DFT results

bismuth(III) telluride (Bi₂Te₃) (R-3m), freestanding sheet, 2-layer; HSE06@PBE; ionization potential: 5.07 eV; vs measured: Bi2Te3 (R-3m): ionisation energy = 5.3 eV (photoemission threshold)
alpha-germanium monoselenide, freestanding sheet, 1 monolayer; PBEsol; ionization potential: 4.55 eV; vs measured: GeSe (orthorhombic (GeS-type, Pnma)): ionisation energy = 5.47 eV (photoemission)
Mg₃BrCl₅, freestanding sheet; PBEsol; ionization potential: 7.87 eV
Ga₃P₂As(11-20) surface (P3m1), thickness t = 7.7 Å; LDA; ionization potential: 5.37 eV
BC8 silicon(001) surface, 10.0 Å film with H-terminated surfaces; r²SCAN; ionization potential: 4.44 eV
In3PAsSb (Imm2), (010) surface, 4.4 Å film; PBEsol; ionization potential: 4.81 eV
Ge5Si (I-4m2), (100) surface, 6.1 Å film, hydrogen-capped; PBE; ionization potential: 4.66 eV
matlockite-type SrFBr(100) surface (P4/nmm), thickness t = 10.4 Å; rVV10; ionization potential: 5.84 eV
magnesium phosphide (Mg₃P₂) (P-3m1), (11-20) surface plane, thickness t = 8.3 Å; PBEsol; ionization potential: 4.37 eV
1T-HfS2 (P-3m1), sheet, 1 layer; PBEsol; ionization potential: 6.39 eV
NaCl-type lutetium mononitride(001) surface, thickness t = 11.9 Å; r2SCAN+rVV10; ionization potential: 3.56 eV
tungsten trisulphide (WS₃) (P4/ncc), freestanding sheet, 3-layer; PBE+rVV10L; ionization potential: 5.83 eV
scandium aluminate (ScAlO₃) (R3c), (11-20) surface plane, thickness t = 7.7 Å; LDA; ionization potential: 6.87 eV
gamma-indium monoselenide, freestanding sheet, 3-layer; HSE06@PBE; ionization potential: 5.80 eV
cinnabar-type HgSe (P3121), (10-10) surface, 13.5 Å film; r2SCAN+rVV10; ionization potential: 6.05 eV; vs measured: HgSe (F-43m): ionisation energy = 5.8 eV (photoelectric threshold)
ordered GaTe₀.₅Se₀.₅ (R3m), freestanding sheet, 1 monolayer; LDA (remark: doubtful); ionization potential: 5.25 eV